formula	space group	system	method	remark	result	observed
orthorhombic hafnium zirconium phosphide (HfZrP)	Pnnm, #58	(100) facet	the study of a molecule's splitting in DFT (r²SCAN, on a path from the gas that only a learned potential relaxed)	on (100)	Ea(H2(g) dissociative adsorption, r2SCAN) 0 eV	-
PtIn6Ge2O9	Fm-3m	-	r²SCAN+rVV10	-	mean atomic volume 14 Å³ per atom	volume 14.14 Å³/atom (293 K, diffraction)
AgCdGaTe3	Cm	(010) surface	band alignment (HSE06, as a correction to r²SCAN+rVV10)	-	HSE06 driving force for photocatalytic H₂ evolution at pH 7 -0.22 eV; HSE06 driving force for water oxidation at pH 7 -0.17 eV; lower of the HER and OER driving forces at pH 7 for the most stable facet (HSE06) -0.22 eV	-
NaSnP	P63mc	-	the study of doping limits (r²SCAN, against HSE06's band edges)	-	n-type doping limit below the CBM -0.42 eV; EF − EV at the p-type doping limit -0.55 eV	-
tetragonal La6Ge3N2	I4/mmm, #139	-	r²SCAN	-	mean atomic volume 27 Å³ per atom	-
rhombohedral holmium scandium oxide (Ho3ScO6)	R-3, #148	-	HSE06	-	ε(0) 12	-
orthorhombic niobium silicide (NbSi)	Cmcm, #63	(010) facet	r²SCAN	-	surface energy γ 1.7 J m-2	-
orthorhombic zinc phosphide (ZnP)	Pbca, #61	(111) facet	band alignment in G0W0 (on r²SCAN's bands)	about 0.3 eV more on a face of like energy	G0W0 ionization potential 4.82 eV; depth of the G0W0 conduction band minimum below the vacuum level at the most stable surface 3.44 eV	-
cubic pyrochlore Y2Ge2O7	-	-	G0W0@r²SCAN (with r²SCAN's spin-orbit coupling added)	-	theoretical lowest direct G₀W₀ quasiparticle gap including SOC 5.99 eV; theoretical energy of the minimum direct gap above Eg in G₀W₀ with SO coupling 0.15 eV	-
Ag4HgGe2S7	Cc	(33-2) surface	r²SCAN+rVV10	perhaps lowered by a distortion	surface energy γ 0.5 J m-2	-
tetragonal Y2InAl2 intermetallic	P4/mbm, #127	-	r²SCAN+rVV10	-	mass density 4.89 g/cm^3; energy relative to the most stable decomposition products 41 meV per atom; cohesive energy of the solid 4.33 eV per atom; D(EF) 0.55 per eV per atom	-
cubic Y2PdIn intermetallic	Fm-3m, #225	-	r²SCAN	-	mass density 6.85 g/cm^3; energy relative to the most stable decomposition products 106 meV per atom; cohesive energy of the solid 4.38 eV per atom; D(EF) 0.73 per eV per atom	-